DFT results

PBE+D3(BJ) run on ordered WS1.2Se0.8 [Cm] finished: calculated bandgap energy = 0.89 eV
MACE-MPA-0 (machine-learned potential) run on RuGe [Pm-3m] finished: Hill shear modulus = 84.57 GPa, polycrystalline Young's modulus (Hill) = 228.2 GPa, C11 = 422.9 GPa, C12 = 167.4 GPa, C44 = 63.78 GPa, Poisson's ratio (Voigt–Reuss–Hill average) = 0.349
r2SCAN run on Ag5PS4Cl2 [Amm2], +1% uniaxial strain along [001] finished: volume = 21.6 Å^3/atom [experimental value: unstrained Ag5PS4Cl2 (Amm2): volume = 21.53 Å³/atom (diffraction)]
AM05 run on CuAu-type MgIn, -1% biaxial strain in the (110) plane (remark: without LO-TO splitting) finished: highest-frequency Γ mode without LO–TO splitting = 217 cm-1
PBE run on Ag4CuNiSn2 [Pm] finished: near-Fermi-level density of states (DOS, window half-width ≈ 0.2 eV) = 0.352 states/eV per atom
PBE run on ordered ScMg0.5Cd0.5GaO4 [Pm] finished: calculated bandgap energy = 2.48 eV
PET-MAD-S 1.6 (machine-learned potential) run on Sr6SnPbO2 [P4/mmm], P4/mmm order with 67% unlike pairs finished: energy relative to the Fm-3m ordering = -0.298 meV/atom
PBEsol run on spinel LiV2O4, started as Fd-3m finished: near-Fermi-level density of states (DOS, window half-width ≈ 0.4 eV) = 0.674 states/eV per atom, DOS spin polarization near E_F = 71.65 %, maximum site-projected spin moment = 1.229 Bohr magnetons
PET-OMat-S (machine-learned potential) run on MnFePd3Ni3 [Pmm2], +0.8% uniaxial strain along [001] finished: total energy per atom referenced to zero strain = 0.329 meV/atom, uniaxial stress (+ tensile, − compressive) = 0.993 GPa
MACE-MPA-0 (machine-learned potential) run on Cd3Mn2Te5 [R-3m], +0.75% uniaxial strain along [11-20] (remark: not the ground state) finished: total energy per atom referenced to zero strain = 0.222 meV/atom, uniaxial stress (+ tensile, − compressive) = 0.350 GPa
PBE run on ordered InP0.5As0.5 [R3m], -2.4% biaxial strain in the (11-20) plane finished: volume = 27.1 Å^3/atom
rev-vdW-DF2 run on Mo3VS7Se [P3m1], -1% biaxial strain in the (0001) plane finished: perpendicular strain ε_⊥ along the (0001) normal = 0.442 %